Li2CdGeSe4 (space group No. 82) was studied in HSE06 hybrid DFT, where its calculated direct gap E_g^dir equals 2.84 eV. Experimentally, Li2CdGeSe4 (Pna21) has a band gap of 2.5 eV (powder, diffuse reflectance).